Computed values

Compound & Symmetry & System & Method & Remark & Result & observed \\
\hline
Cd$_6$ZnS$_2$Se$_5$ & R3m, rhombohedral & neutral V$_{\mathrm{Cd}}$ (site 5 of 6), periodic cell with 42 atoms & hybrid DFT (HSE06) & - & computed widest gap in the density of states around E$_F$ 1.403 eV; computed E$_{LUMO}$ − E$_{HOMO}$ 0.000 eV & - \\
BaIrGa$_6$ & P4/mmm, tetragonal & - & DFT (LDA) & - & DOS within ~0.4 eV of E$_F$ 0.389 states/eV per atom & - \\
Z phase (NbCrN) & - & (110)-oriented surface, 4.2 Å slab & DFT (r2SCAN) & - & DOS within ~0.2 eV of E$_F$ 0.545 states/eV per atom & - \\
Pt$_7$Ni$_5$ & P2/m, monoclinic & neutral V$_{\mathrm{Ni}}$ (next to 5 Ni and 7 Pt), Pt-rich limit, 24-atom supercell & DFT (r2SCAN) & - & energy of formation 1.05 eV & - \\
JBW-type silicon(IV) oxide & - & neutral V$_{\mathrm{O}}$ (site 4 of 4), periodic cell with 36 atoms & DFT-PBEsol & - & computed widest gap in the density of states around E$_F$ 5.437 eV; computed E$_{LUMO}$ − E$_{HOMO}$ 5.437 eV & undoped SiO2 (P3121): band gap 8.6 eV (XPS valence edge plus core-level electron energy loss onset) \\
cupric molybdate(110) surface & Cmcm, orthorhombic & 14.4 Å slab & HISS & - & computed energy gap 3.36 eV & - \\
CoNi2Cu2 & P-3m1 & (0001) surface, 10.2 Å film & DFT-PBEsol & - & DOS within ~0.2 eV of E$_F$ 0.959 states/eV per atom; spin polarisation of the electronic states near the Fermi level -61.74 %; maximum spin magnetic moment on a single atom 1.719 μB & - \\
HfPdCu & - & (110) film, about 7 Å thick, with zinc in place of the outermost copper & DFT (LDA) & - & DOS within ~0.2 eV of E$_F$ 0.648 states/eV per atom & - \\
B$_8$N$_3$P$_4$As & Pmm2, orthorhombic & neutral B$_{\mathrm{As}}$, supercell size: 64 atoms, reference: pure elements & DFT (LDA) & doubtful: it includes the strain energy of another functional's geometry & energy of formation 0.40 eV & - \\
Hf$_2$Ru$_6$C & Fm$\bar{3}$m, cubic & - & DFT (LDA) & - & DOS within ~0.4 eV of E$_F$ 1.044 states/eV per atom & - \\
ScGa$_2$N$_3$(110) surface & Cmc2$_1$, orthorhombic & 9.7 Å slab & DFT-PBEsol & - & ionization potential 4.88 eV & - \\
rhombohedral boron nitride & - & neutral He$_{\mathrm{i}}$, periodic cell with 50 atoms & r²SCAN+rVV10 & - & maximum atomic displacement in the host lattice 0.295 Å & - \\
Ba$_3$Hg$_{10}$In & C2/m, monoclinic & Au$_{\mathrm{Hg}}$ (10-fold site), 1/20 substitution & DFT (r2SCAN) & - & lattice parameter along the a axis 16.06 Å; cell length b 10.04 Å; unit cell dimension c 5.241 Å; average bond length at the dopant site (10 nearest neighbors) 3.261 Å; ΔV$_{atom}$/V$_{atom}$ -0.658 % & - \\
delafossite PdCoO$_2$ & - & Bi$_{\mathrm{Co}}$, x_Bi = 14.3% & DFT (r2SCAN) & - & DOS within ~0.4 eV of E$_F$ 0.355 states/eV per atom & - \\
CaAgCuSi$_2$(100) surface & I$\bar{4}$m2, tetragonal & 4.1 Å slab & r²SCAN+rVV10+SOC & - & vacuum work function 3.63 eV & - \\
Rb$_2$Zn$_3$S$_4$ & Ibam, orthorhombic & Te$_{\mathrm{S}}$, 1/16 substitution & DFT (r2SCAN) & - & computed widest gap in the density of states around E$_F$ 3.116 eV; computed E$_{LUMO}$ − E$_{HOMO}$ 3.116 eV & - \\